DFT results

Compound  Symmetry  Case  measured  Functional  Remark  Formation energy [eV per atom]
HgGeCl<sub>6</sub>  -  ultrathin sheet  -  PET-OMat-S (machine-learned potential)  -  -0.87
GaInSb<sub>2</sub>  No. 31  -  -  PET-OMat-S (machine-learned potential)  -  -0.11
Mg<sub>2</sub>GeSiO<sub>6</sub>  No. 9  -  -  rSCAN  doubtful: it includes the strain energy of another functional's geometry  -2.75
SnHfSr<sub>2</sub>O<sub>6</sub>  No. 87  -  -  PBE  doubtful: it includes the strain energy of another functional's geometry  -2.76
Ti<sub>4</sub>HfN<sub>5</sub>  No. 166  -  -  r²SCAN  -  -1.92
SnZrS<sub>4</sub>  No. 12  -  -  rev-vdW-DF2  -  -1.04
CoNi4Cu  Cm  -  -  PBEsol  doubtful: it includes the strain energy of another functional's geometry  0.06
1T-TaS<sub>2</sub>  -  -  TaS2 (P63/mmc): formation enthalpy -354 kJ/mol, or -1.223 eV/atom (powder, Kubaschewski's thermochemical tables)  PBE  doubtful: it includes the strain energy of another functional's geometry  -1.11